First-principles data

According to HSE06, Cd3Zn4Se7 [R3m] (+2% biaxial strain in the (0001) plane) has a V/N of 26.3 Å³/atom.
At the HSE06 level, Ti6O [P-31m] (-1% uniaxial strain along [11-20]) shows a V/N of 15.0 Å³/atom. In experiments on unstrained Ti6O (P-31m), the volume is 15.43 Å³/atom (diffraction).
According to rVV10, InAl3Se4 [P63mc] (at 4.5 GPa) has a V/N of 24.1 Å³/atom.
At the HISS level, Ga4NP2Sb [No. 156] shows a V/N of 19.5 Å³/atom.
At the MACE-MPA-0 (machine-learned potential) level, CaCu2Se2 [No. 164] shows a V/N of 20.0 Å³/atom.
At the HSE06 level, ZrIr2Pt [No. 65] shows a V/N of 15.5 Å³/atom.
According to PBEsol, Ti3Si [No. 59] has a V/N of 15.1 Å³/atom.
At the PET-OMAD-S (machine-learned potential) level, TaIrSi [No. 216] shows a V/N of 17.1 Å³/atom. In the lab, TaIrSi (Pnma) shows a volume of 14.64 Å³/atom (diffraction).
According to SevenNet-l3i5 (machine-learned potential), SrCaIr2Fe2Ge4 [C222] has a V/N of 18.3 Å³/atom.
According to r2SCAN, Sr2Mg2SiGe [No. 99] (-1.5% uniaxial strain along [110]) has a V/N of 25.8 Å³/atom.
At the AM05 level, CsRbK4Te2H2 [I4/mmm] (-3% uniaxial strain along [110]) shows a V/N of 32.5 Å³/atom.
At the HISS level, SrCa3SiGeO8 [No. 5] shows a V/N of 13.9 Å³/atom.
At the AM05 level, MgHfIr2 [No. 225] shows a V/N of 15.7 Å³/atom.
At the PET-OMat-S (machine-learned potential) level, Ti3Fe6In2Ga [Immm] shows a V/N of 13.5 Å³/atom.
At the r²SCAN+rVV10 level, Sr3PbSe4 [P4/mmm] (+1% biaxial strain in the (001) plane) shows a V/N of 30.6 Å³/atom.
At the HSE06 level, CuInTe2 [I-42d] shows a V/N of 30.6 Å³/atom. In experiments on it, the volume is 29.33 Å³/atom (diffraction).
According to r2SCAN, Ba2Mg3CdGe4 [C222] has a V/N of 24.7 Å³/atom.
At the r2SCAN level, CsCl-type RhGa shows a V/N of 13.5 Å³/atom. In the lab, it shows a volume of 13.55 Å³/atom (diffraction).
According to vdW-DF-C09, SnPbS4 [No. 156] (2 + 2 superlattice) has a V/N of 22.9 Å³/atom.
According to HSE06, Sc6CuAuIn4 [No. 139] (-3% biaxial strain in the (001) plane) has a V/N of 20.8 Å³/atom.
According to MS-PBEl, Au3Cu [Pmm2] has a V/N of 15.9 Å³/atom. Experiment gives Au3Cu (Pm-3m) a volume of 15.76 Å³/atom (diffraction).
At the PET-OMAD-S (machine-learned potential) level, Ag2GaAlO4 [Pmma] shows a V/N of 11.4 Å³/atom.
At the r2SCAN level, CuAlTe2 [I-42d] (+1.5% biaxial strain in the (100) plane) shows a V/N of 27.8 Å³/atom.
At the PBEsol level, AlCd [No. 187] (3 + 3 superlattice) shows a V/N of 19.0 Å³/atom.
According to WC, Li3SeH [No. 221] has a V/N of 12.2 Å³/atom.
According to HSE06, Ba2PbF6 [No. 71] has a V/N of 19.1 Å³/atom.
At the optB86b-vdW level, VCrNi8 [No. 83] shows a V/N of 10.8 Å³/atom.
At the TM level, TaGe [P-6m2] shows a V/N of 16.5 Å³/atom.
According to HSE06, CaAg2S2 [No. 141] has a V/N of 22.0 Å³/atom.
According to HSE06, L12 NbIr3 has a V/N of 14.6 Å³/atom. When it is measured, the volume is 14.72 Å³/atom (diffraction).
According to r2SCAN, Heusler TiCu2Al has a V/N of 13.4 Å³/atom. Experiment gives it a volume of 13.66 Å³/atom (diffraction).
According to r2SCAN, CoCu8 [No. 139] has a V/N of 11.5 Å³/atom.